Calculated properties

| Compound | Space group | System | Method | Remark | Result | experiment |
|---|---|---|---|---|---|---|
| Pb1 Se2 Sn1 | P4/mmm | - | SCAN | - | theoretical band gap 0.00 eV | - |
| Cl4 Mg1 Na2 | Cmmm | - | PBEsol | - | static dielectric constant 5.1 | - |
| Co4 Cr3 Zn1 | R-3m | - | PBEsol+DMFT | - | largest lasting moment of a d shell in the paramagnet 1.921 μB; largest instantaneous moment of a d shell 2.723 μB; mass enhancement of the quasiparticles 3.163 | - |
| CaYCuS3 | C2/m | - | r²SCAN | doubtful | hole mass (harmonic mean over directions) 0.600 m_e | - |
| LiCaN | P42/mmc | - | PBEsol | - | bulk modulus 69 GPa | - |
| Al1 Ga1 In1 Sb3 | Cc | - | PBEsol | - | lowest optical phonon at the zone centre (negative if imaginary) 37.38 cm⁻¹ | - |
| Ge1 O4 Ti1 | I-4m2 | -1.2% biaxial strain in the (001) plane | PBEsol | - | strain normal to the (001) plane 1.441 % | - |
| Re1 S3 Ta1 Te1 | P3m1 | - | LDA (VWN) | - | net magnetic moment 0.00 μB per atom | - |
| Mo2NbSb | P42/mmc | - | LDA | - | formation energy -0.10 eV per atom | - |
| O3 Sn1 Ti1 | P2_1/m | - | r2SCAN+rVV10 | - | formation energy -2.55 eV per atom | - |
| HfS | I41md | - | vdW-DF3-opt1 | doubtful: the gap is so narrow that the bands may be crossed or inverted | theoretical band gap 0.06 eV | - |
| ZnCd3Hg2Se4Te2 | Cm | - | MACE-MPA-0 (machine-learned potential) | - | bulk modulus 40 GPa | - |
| Cu3 Pt1 Sr2 | R-3m | - | PBEsol | - | elastic constant C33 131.6 GPa; elastic constant C44 35.37 GPa; Drude plasma energy (mean over directions) 3.232 eV; Drude plasma energy (in the basal plane) 2.978 eV; Drude plasma energy (along c) 3.687 eV; resistivity times mean free path, ρλ (mean over directions) 20.48 10⁻¹⁶ Ω m² | - |
| Mo1 S1 Te1 | C2/m | on the lattice of HfSTe | PBEsol+SOC | - | theoretical band gap 0.00 eV | - |
| half-Heusler TiIrAs | - | - | PET-OMAD-S (machine-learned potential) | - | volume 16.9 Å³ per atom | - |
| Ag2 Al1 F6 K1 | Fm-3m | - | MS0 | - | formation energy -2.29 eV per atom | - |
| Ga4 Hg1 P4 Te1 | R3m | -2.4% biaxial strain in the (0001) plane | r2SCAN+rVV10 | - | density of states within about 0.2 eV of the Fermi level 0.111 states/eV per atom; energy relative to the unstrained cell 13.18 meV/atom; mean in-plane stress, positive in tension -3.958 GPa | - |
| Ag2 Ge1 Hg1 Te4 | I-42m | - | PBEsol | - | lowest optical phonon at the zone centre (negative if imaginary) 23.07 cm⁻¹; mean lattice thermal conductivity at 300 K 1.191 W/(m K); lattice thermal conductivity across the c axis at 300 K 1.211 W/(m K); mean lattice thermal conductivity at 300 K with a single isotope of each element 1.199 W/(m K) | - |
| K1 Li2 Se4 V1 | I-42m | - | PBEsol | doubtful | mean electronic relative permittivity 7.075; long-wavelength refractive index (mean over directions) 2.660 | - |
| In3Ga2AlSb6 | Pmm2 | - | r2SCAN+D3(BJ)-ATM | - | volume 31.6 Å³ per atom | - |
| ZrMoTi2Si4 | Pm | - | PBEsol | - | density of states within about 0.2 eV of the Fermi level 0.621 states/eV per atom; shear modulus (Hill average) 95.64 GPa; Young's modulus (Hill average) 241.5 GPa; Poisson's ratio (Hill average) 0.263; longitudinal speed of sound in a polycrystal 7.379 km/s; transverse speed of sound in a polycrystal 4.185 km/s | - |
| Ag1 Pd1 Zr1 | I4mm | - | AM05 | - | volume 17.5 Å³ per atom | - |
| Ge1 Ru1 Ti1 | P-6m2 | - | OFR2 | - | density of states within about 0.2 eV of the Fermi level 0.859 states/eV per atom; mean Fermi velocity 3.538 10⁵ m/s | - |
| Co2 Cs1 P2 | I4/mmm | - | BLYP | - | theoretical band gap 0.00 eV | - |
| CaSO4 | I41/amd | - | HSE06 | - | theoretical smallest direct gap 7.973 eV | - |
| Bi2 Cr1 Cu1 O6 | C2/m | - | r²SCAN | without LO-TO splitting | highest zone-center phonon frequency 619 cm⁻¹ | - |
| Hf1 O6 Si1 Sn2 | R3 | - | r2SCAN+rVV10 | - | lattice constant a 5.065 Å; lattice constant c 20.44 Å; density 5.925 g/cm³; mean distance to the nearest neighbour 1.896 Å | - |
| Ga3 Mg1 O1 | Pm-3m | - | TM | - | volume 17.3 Å³ per atom | - |
| Mg4 Rb1 Sb3 | P4/mmm | - | PBEsol | - | lowest optical phonon at the zone centre (negative if imaginary) 42.31 cm⁻¹ | - |
| Y2O2S | C2/c | - | PBEsol | - | volume 16.6 Å³ per atom | - |
| Ba1 Si2 | P6/mmm | - | HSE06 | - | volume 24.7 Å³ per atom | volume = 26.87 Å³/atom (diffraction) |
| Cs4 Sb2 Zn1 | R-3m | - | PBEsol | - | bulk modulus 11 GPa | - |